{"formula": "Cd2SSe", "sg": "P-4m2", "case": "(001) plane strained biaxially by +3%", "xc": "DFT (PBEsol)", "atomic volume [A^3/atom]": 26.8}
{"formula": "orthorhombic BaI2", "sg": "Pnma", "measured": "volume = 42.18 Å³/atom (diffraction)", "xc": "PET-OMat-S (machine-learned potential)", "atomic volume [A^3/atom]": 44.4}
{"formula": "MgCu2SnTe4", "sg": "I-4", "xc": "PET-OMat-S (machine-learned potential)", "atomic volume [A^3/atom]": 30.7}
{"formula": "Pb2ZrHfO6", "sg": "P4/mmm", "xc": "MACE-MPA-0 (machine-learned potential)", "atomic volume [A^3/atom]": 14.6}
{"formula": "In3GaSe4", "sg": "Cm", "case": "+2.4% uniaxial strain parallel to [010]", "xc": "r²SCAN+D3(BJ)-ATM", "atomic volume [A^3/atom]": 28.8}
{"formula": "TaSbO5", "sg": "I4mm", "case": "at 3 GPa", "xc": "DFT (PBE)", "atomic volume [A^3/atom]": 18.3}
{"formula": "SnGe", "sg": "P63mc", "case": "at 1 GPa", "xc": "DFT (r2SCAN)", "atomic volume [A^3/atom]": 28.2}
{"formula": "PdGe", "sg": "P63/mmc", "case": "started as NiAs type", "measured": "PdGe (Pnma): volume = 15.75 Å³/atom (diffraction)", "xc": "PET-OMat-S (machine-learned potential)", "atomic volume [A^3/atom]": 17.3}
{"formula": "HfTiO4", "sg": "R-3m", "xc": "DFT (PBE)", "atomic volume [A^3/atom]": 10.2}
{"formula": "Sn2SSe3", "sg": "P-3m1", "xc": "PBE+D3(BJ)", "atomic volume [A^3/atom]": 24.8}
{"formula": "Mn5Rh6CoC3", "sg": "Pmma", "xc": "DFT (PBE)", "atomic volume [A^3/atom]": 12.3}
{"formula": "O3-NaRhO2", "sg": "R-3m", "case": "(0001) plane strained biaxially by +1.5%", "measured": "unstrained NaRhO2 (R-3m): volume = 10.75 Å³/atom (diffraction)", "xc": "PET-OMat-S (machine-learned potential)", "atomic volume [A^3/atom]": 11.3}
{"formula": "TlNdTe2", "sg": "R-3m", "xc": "DFT (PBEsol)", "atomic volume [A^3/atom]": 34.4}
{"formula": "In2GaAs3", "sg": "Imm2", "xc": "PET-MAD-S 1.6 (machine-learned potential)", "atomic volume [A^3/atom]": 26.5}
{"formula": "Al2PAs", "sg": "R3m", "case": "(0001) plane strained biaxially by +4.5%", "xc": "DFT (r2SCAN)", "atomic volume [A^3/atom]": 23.2}
{"formula": "CuIn2", "sg": "P-3m1", "case": "P = 2 GPa", "xc": "RPBE", "atomic volume [A^3/atom]": 21.3}